Cd2SeSO8 (Amm2, orthorhombic) (+0.8% biaxial strain in the (001) plane) was studied in DFT-PBE, where its hole mass (harmonic mean over directions) equals 1.820 m_e, its energy relative to the unstrained cell equals 0.484 meV/atom and its mean in-plane stress, positive in tension equals 0.885 GPa.

Within PBE+D3(BJ), 1T-PtSe2 (P-3m1) (remark: doubtful) is found to have a mean Fermi velocity of 4.747 10⁵ m/s.

TiWAl6 (P4/mmm, tetragonal) was studied in PET-OMAD-S (machine-learned potential), where its lowest optical phonon at the zone centre (negative if imaginary) equals 128.3 cm⁻¹.

LiInO2 (R-3m) (+0.75% uniaxial strain along [0001]) was studied in LAK, where its computed band gap equals 3.15 eV. Measurements on LiInO2 (I41/amd) find an optical gap of 4.0 eV (from a Tauc plot, at an unstated temperature, by diffuse reflectance, on a powder).

CoSbO4 (I-4m2, tetragonal) (+0.8% biaxial strain in the (100) plane) was studied in DFT-PBEsol (remark: doubtful), where its largest spin moment on one atom equals 0.921 μB.

C3Si (P-4m2, tetragonal) (+1% biaxial strain in the (001) plane) was studied in rSCAN, where its volume equals 8.1 Å³/atom.

InScN2 (P3m1) was studied in HSE03, where its computed band gap equals 2.41 eV.

Within MACE-MPA-0 (machine-learned potential), RuCd2Al (Pm, monoclinic) is found to have a shear modulus (Hill average) of 26.71 GPa, a Young's modulus (Hill average) of 69.08 GPa, a Poisson's ratio (Hill average) of 0.293, a longitudinal speed of sound in a polycrystal of 3.523 km/s, a transverse speed of sound in a polycrystal of 1.906 km/s and an elastic Debye temperature of 233.6 K.

Al2AsSb (R3m, rhombohedral) was studied in DFT (LDA), where its elastic constant C13 equals 34.61 GPa, its elastic constant C33 equals 125.1 GPa and its elastic constant C44 equals 29.92 GPa.

Zr3Ag4Ge2 (P-62m, hexagonal) (-3% biaxial strain in the (0001) plane, other dimensions held) was studied in DFT-PBE, where its mean distance to the nearest neighbour equals 2.657 Å, its shortest distance from Ge to its first shell of neighbours equals 2.549 Å and its longest distance from Ge to its first shell of neighbours equals 2.863 Å.

Cu (Fm-3m) (+3% uniaxial strain along [111]) was studied in EAM (force field), where its volume equals 12.0 Å³/atom. When unstrained Cu (Fm-3m) is measured, the volume is 11.81 Å³/atom (diffraction).

An isolated sheet of MoSeTe (+3% uniaxial strain along a shortest lattice vector) was studied in HSE06@PBE (remark: doubtful), where its electron affinity equals 3.23 eV.

antimony sulfide (C2/m, monoclinic) was studied in hybrid DFT (HSE06), where its computed band gap equals 1.40 eV. In the lab, Sb2S3 (orthorhombic, Pnma) shows a band gap of 1.7 eV (300 K).

Within MACE-MPA-0 (machine-learned potential), Re3Ru5 (Pmm2, orthorhombic) is found to have a volume of 14.3 Å³/atom.

zinc blende ZnS (F-43m, cubic) (-0.8% uniaxial strain along [110]) was studied in SevenNet-l3i5 (machine-learned potential), where its energy relative to the unstrained cell equals 0.335 meV/atom and its uniaxial stress, positive in tension equals -0.662 GPa.

Within vdW-DF-cx, LuCu2Li (Fm-3m, cubic) is found to have a bulk modulus of 78 GPa.

Within DFT (LDA), NbW3Se8 (Pmm2, orthorhombic) is found to have a density of states within about 0.4 eV of the Fermi level of 0.296 states/eV per atom.

CuZnH3 (Pm-3m, cubic) was studied in DFT-PBE (remark: doubtful: the cell is unstable against strain in DFT), where its elastic constant C11 equals 69.99 GPa, its elastic constant C12 equals 84.04 GPa and its elastic constant C44 equals -39.87 GPa.

CoNi3 (Cmmm) (-1% biaxial strain in the (001) plane) was studied in DFT-PBEsol, where its longest distance from Co to its first shell of neighbours equals 2.456 Å and its strain normal to the (001) plane equals 0.716 %.

Co2AlO4 (Fd-3m) was studied in PET-OMat-S (machine-learned potential), where its volume equals 10.0 Å³/atom.

Sn3Ge3Si4 (Imm2, orthorhombic) (+3.6% biaxial strain in the (100) plane, other dimensions held) was studied in GFN1-xTB (tight binding), where its energy relative to the unstrained cell equals 30.61 meV/atom and its mean in-plane stress, positive in tension equals 4.872 GPa.

zinc blende magnesium selenide was studied in DFT-PBEsol, where its computed smallest direct gap equals 2.522 eV. Measurements on MgSe (F-43m) find a band gap of 4.0 eV (zincblende).

Within DFT-PBE, LaScAl2O6 (P-3m1, trigonal) (+0.5% biaxial strain in the (10-10) plane) is found to have a hole mass (harmonic mean over directions) of 1.725 m_e, an energy relative to the unstrained cell of 0.400 meV/atom and a mean in-plane stress, positive in tension of 1.078 GPa.

Li2SbNbO6 (R-3, rhombohedral) was studied in DFT-PBE, where its lowest optical phonon at the zone centre (negative if imaginary) equals 105.3 cm⁻¹.